| compound | symmetry | system | method | V/N [A^3/atom] | measured |
|---|---|---|---|---|---|
| CuO₃PbSr | Imm2 | P = 5 GPa | MACE-MPA-0 (machine-learned potential) | 14.5 | - |
| N₄Ti₂VZr | C2/m | - | SevenNet-l3i5 (machine-learned potential) | 10.1 | - |
| InTe | P63/mmc | - | DFT-LDA | 34.2 | InTe (Fm-3m): volume 29.22 Å³/atom (diffraction) |
| Fe₂Si₃Sm₂Tm | Cmcm | - | GGA-PBE | 18.9 | - |